- Sr2SiGeH12 [R-3m]: r2SCAN volume 10.0 Å³/atom
- trigonal CuAlF<sub>6</sub> [P-3]: MACE-MPA-0+D3(BJ) (machine-learned potential) volume 11.5 Å³/atom
- monoclinic ordered Zn<sub>0.375</sub>Cd<sub>0.625</sub>S [Pm]: r2SCAN volume 23.1 Å³/atom
- CsScTe2 [P63/mmc]: SevenNet-0 (machine-learned potential) volume 37.1 Å³/atom
- monoclinic Sr<sub>4</sub>N<sub>4</sub>ClF [C2]: PBEsol volume 18.4 Å³/atom
- monoclinic Au<sub>8</sub>Ba<sub>2</sub>Bi<sub>3</sub>Sb [Pm]: PBEsol volume 24.4 Å³/atom
- tetragonal La<sub>2</sub>Pt<sub>4</sub>InSi<sub>3</sub> [P-4m2]: r2SCAN volume 19.3 Å³/atom
- monoclinic RuO<sub>2</sub> [C2/m], +0.5% (001) biaxial strain: PBEsol volume 11.0 Å³/atom; vs measured: unstrained RuO2 (P42/mnm): volume = 10.45 Å³/atom (diffraction)
- L12 Pd3Sn [Pm-3m], -3% biaxial strain in the (001) plane: vdW-DF-C09 volume 15.5 Å³/atom; vs measured: unstrained Pd3Sn (Pm-3m): volume = 15.61 Å³/atom (diffraction)
- cubic antiperovskite Ca<sub>3</sub>SnO, at p = 1 GPa: LDA volume 20.5 Å³/atom; vs measured: Ca3SnO (Pm-3m) at ambient pressure: volume = 22.59 Å³/atom (diffraction)
- L10 PtFe: PBEsol (remark: not the ground state) volume 13.3 Å³/atom; vs measured: volume = 13.80 Å³/atom (diffraction)
- RhNi4 [I4/mmm], -1% biaxial strain in the (001) plane: PBEsol volume 11.1 Å³/atom
- orthorhombic CrRu<sub>3</sub> [Pmmn]: PBEsol volume 12.9 Å³/atom
- PtNi7Si8 [Cm]: PET-OMat-S (machine-learned potential) volume 12.6 Å³/atom
- cubic YbPt [Pm-3m], +2.4% (111) biaxial strain: PET-OMat-S (machine-learned potential) volume 20.8 Å³/atom; vs measured: unstrained YbPt (Pnma): volume = 20.63 Å³/atom (diffraction)
- hexagonal Sr<sub>2</sub>NiAu [P6<sub>3</sub>/mmc]: MACE-MPA-0 (machine-learned potential) volume 32.6 Å³/atom
- chalcopyrite ZnSnP2 [I-42d], +1% biaxial strain in the (110) plane: PBEsol volume 22.6 Å³/atom
- 8H-ZnS, initially P63mc: Stillinger-Weber (force field) volume 19.7 Å³/atom; vs measured: volume = 19.71 Å³/atom (8-layer polytype, diffraction)
- tetragonal Au<sub>2</sub>SnSb [P4/mmm], ε_[110] = +1.6%, uniaxial: PET-MAD-S 1.6 (machine-learned potential) volume 23.5 Å³/atom
- tetragonal Cu<sub>2</sub>MoSe<sub>4</sub> [I-42m]: LDA volume 21.6 Å³/atom
- triclinic C<sub>10</sub>H<sub>8</sub>Cl<sub>2</sub>F<sub>2</sub>N<sub>2</sub>Pt [P-1]: r²SCAN+D3(BJ) volume 11.6 Å³/atom; vs measured: volume = 11.95 Å³/atom (150 K, diffraction)
- cubic Nb<sub>3</sub>W<sub>5</sub> [Im-3m], -1.2% (001) biaxial strain: HSE06 volume 16.2 Å³/atom
- tetragonal NiCo<sub>2</sub>Ge<sub>2</sub> [P4/mbm], at p = 20 GPa: PBEsol volume 10.9 Å³/atom
- monoclinic Na<sub>2</sub>YLaTe<sub>4</sub> [P2/m]: r²SCAN-L volume 33.0 Å³/atom
- monoclinic Zn<sub>2</sub>SnPbAs<sub>2</sub>Sb<sub>2</sub> [C2]: PBEsol volume 28.6 Å³/atom
- orthorhombic MgLu<sub>3</sub>Rh<sub>3</sub>Cu<sub>2</sub> [Amm2]: PBEsol volume 17.6 Å³/atom
- MnNiS2O8 [P-3m1]: PBEsol volume 11.4 Å³/atom
- T-YNbO<sub>4</sub>, at p = 8 GPa: PBEsol volume 11.5 Å³/atom; vs measured: YNbO4 (C2/c) at ambient pressure: volume = 12.22 Å³/atom (diffraction)
- rhombohedral KNdO<sub>2</sub> [R-3m]: PBEsol volume 16.9 Å³/atom
- Hf2TiSiO8 [Cmm2], -2% biaxial strain in the (001) plane: PBEsol volume 10.4 Å³/atom
- Pd3ZnO6 [Cmmm], -1.5% uniaxial strain along [010]: PBEsol volume 10.8 Å³/atom
- C2H12F6N2Si [C2/c], at 3 GPa: HSE06+D3(BJ) (remark: doubtful: this method may have relaxed the cell to another structure than the given one) volume 8.0 Å³/atom